In experiments on Sr2VO4 (I4/mmm), the volume is 13.22 Å³/atom (diffraction). We ran r2SCAN meta-GGA on alpha-Sr2VO4 and found that its V/N is 13.1 Å^3/atom. Experimentally, Al1 O4 P1 (P-43n) has a volume of 20.21 Å³/atom (20 K, diffraction). When Al1 O4 P1 in P3121, No. 152 is calculated with r2SCAN meta-GGA, the V/N is 15.8 Å^3/atom. When B2 Ba1 Eu2 O6 in C2, No. 5 is calculated with r2SCAN meta-GGA, the V/N is 15.6 Å^3/atom. When TiMoGe in Pnma is calculated with r2SCAN meta-GGA, the V/N is 15.8 Å^3/atom. We ran r2SCAN meta-GGA on Lu2YFe3Al3 in Imma and found that its V/N is 17.7 Å^3/atom. We ran DFT (PBE) on LiIn5S4 in F-43m and found that its V/N is 37.9 Å^3/atom. Experimentally, B1 P1 S4 (I222) has a volume of 22.15 Å³/atom (diffraction). We ran r²SCAN+rVV10 on B1 P1 S4 in I-4, No. 82 and found that its V/N is 18.7 Å^3/atom. When Li2 Mg3 Te4 in P-42m, No. 111 is calculated with HSEsol, the V/N is 29.4 Å^3/atom. We ran r2SCAN meta-GGA on Ru4 Si3 Te1 in R3, No. 146 (NSP calculation) and found that its V/N is 14.4 Å^3/atom. When Ag1 Cs2 Te4 V1 in Fddd, No. 70 is calculated with DFT (PBE), the V/N is 41.5 Å^3/atom. In experiments on Mg2SiO4 (Pnma), the volume is 10.37 Å³/atom (diffraction). We ran r2SCAN meta-GGA on alpha-Mg2SiO4 and found that its V/N is 10.3 Å^3/atom. We ran r2SCAN meta-GGA on Li1 Nd1 in Pm-3m, No. 221 and found that its V/N is 28.4 Å^3/atom. When Cs2ThI4Cl2 in I4/mmm is calculated with r²SCAN+rVV10, the V/N is 43.0 Å^3/atom. We ran DFT (PBE) on Hf1 Mo2 Ti2 in R-3m, No. 166 and found that its V/N is 17.4 Å^3/atom. We ran r2SCAN meta-GGA on B1 N3 O1 Si2 in P21/m, No. 11 and found that its V/N is 10.5 Å^3/atom. When KLiSiF6 in P63mc is calculated with r²SCAN0, the V/N is 12.5 Å^3/atom. We ran r2SCAN meta-GGA on Mg5Ir2Pt in I4/mcm and found that its V/N is 17.9 Å^3/atom. When Fe1 Mn3 Ti2 in P63/mmc, No. 194 is calculated with r2SCAN meta-GGA, the V/N is 13.2 Å^3/atom. We ran DFT (PBE) on CuAl2-type FeGe2 and found that its V/N is 14.4 Å^3/atom. We ran r2SCAN meta-GGA on Ca1 Eu3 S4 in Pm-3m, No. 221 and found that its V/N is 24.8 Å^3/atom. When Rb2Tl3Hf2F13 in C2/m is calculated with DFT (PBE), the V/N is 19.8 Å^3/atom. When BaTiO3 (Amm2) is measured, the volume is 12.87 Å³/atom (diffraction). When orthorhombic perovskite BaTiO3 is calculated with DFT (PBE), the V/N is 13.4 Å^3/atom. We ran r2SCAN meta-GGA on B1 Co2 Ni2 in Ibam, No. 72 and found that its V/N is 9.6 Å^3/atom. We ran r²SCAN+U on F5 K1 Mn1 Ni1 O1 in Imm2, No. 44 and found that its V/N is 12.8 Å^3/atom. When Ac1 Bi1 O6 Ra2 in R3, No. 146 is calculated with r²SCANh, the V/N is 18.9 Å^3/atom. In experiments on Ag1 Te1 Tl1 (Pnma), the volume is 27.44 Å³/atom (diffraction). We ran DFT (PBEsol) on Ag1 Te1 Tl1 in F-43m, No. 216 and found that its V/N is 27.6 Å^3/atom. We ran r2SCAN meta-GGA on Nb1 Si1 Zr1 in P4/nmm, No. 129 and found that its V/N is 18.2 Å^3/atom. We ran r²SCAN+U+rVV10 on Ag1 Br2 Fe1 O1 in Pca21, No. 29 and found that its V/N is 23.8 Å^3/atom. We ran HSE06 hybrid DFT on Be1 O3 Si1 in Aem2, No. 39 and found that its V/N is 10.6 Å^3/atom. When Mn2 O7 Se2 in Cm, No. 8 is calculated with r²SCAN+U+rVV10, the V/N is 13.2 Å^3/atom. We ran r²SCAN+rVV10 on B1 Li5 O4 in I41/amd, No. 141 and found that its V/N is 7.8 Å^3/atom. When AgGaS2 (I-42d) is measured, the volume is 21.30 Å³/atom (diffraction). When chalcopyrite AgGaS2 in I-42d is calculated with r2SCAN meta-GGA, the V/N is 21.5 Å^3/atom.